Computed values

According to r²SCAN, Ba2WO5 (Pnma) has a computed band gap E_g of 3.25 eV. Measurements on it find a band gap of 3.9 eV (powder, UV-vis diffuse reflectance).
According to Boltzmann equation in PET-OMat, on a structure that the potential relaxed and DFT didn't, Nd3TaO7 (C2221) (temperature: 300) has a MLIP-BTE fraction of phonon thermal conductivity arising from intermode tunneling at room temperature of 17 %, a fraction of the scattering of heat-carrying phonons arising from four-phonon (4ph) processes at room temperature in a Boltzmann transport calculation with a machine learning interatomic potential (MLIP) of 5 % and a thermal-conductivity-weighted median phonon mean free path at room temperature from the BTE with a machine-learning interatomic potential of 34.1 nm.
At the r²SCAN+rVV10 level, PbGe2Se2 (P-3m1) shows a calculated density of 6.09 g cm⁻³, a cohesive energy E_c of 3.59 eV per atom and a total density of states (TDOS) at E_F of 0.045 per eV per atom.
According to PET-OMAD, quasi-harmonic to first order, on a structure that the potential relaxed and DFT didn't, Hf3AlN (Cmcm) has a thermal expansion coefficient along the c axis at room temperature from a machine-learned potential of 10.5 ppm/K.
According to HSE06, Na2BaMg(PO4)2 (P-3m1) has a magnetization M of 0.00 μB per atom.
According to r²SCAN, defect chalcopyrite CdAl2S4 has a frequency of the highest optical mode at q = 0 neglecting LO–TO splitting of 449 1/cm, a Raman shift of the strongest line from 120 to 400 cm⁻¹ of 212 1/cm, a scattering efficiency S of the strongest band at Raman shifts from 120 to 400 cm⁻¹ of 630.1 10⁻⁹ per cm and steradian, a Raman efficiency summed over all non-longitudinal modes between 120 and 400 cm⁻¹ of 715.2 10⁻⁹ per cm and steradian and a fraction of the full spectrum's integrated Raman intensity due to the strongest line from 120 to 400 cm⁻¹ of 72 %. In experiments on it, the highest zone-centre phonon is 446.9 cm⁻¹ (single crystal, Raman scattering at room temperature).
At the r²SCAN level, SrPtAs (P-6m2) shows a calculated density of 8.37 g cm⁻³, a formation energy ΔE_cp relative to the most competing phases of 7 meV/atom, a cohesive energy E_c of 4.61 eV per atom and a total density of states (TDOS) at E_F of 0.48 per eV per atom.
At the r²SCAN level, Mg2RuGe (F-43m) shows a formation energy per atom of -0.01 eV per atom.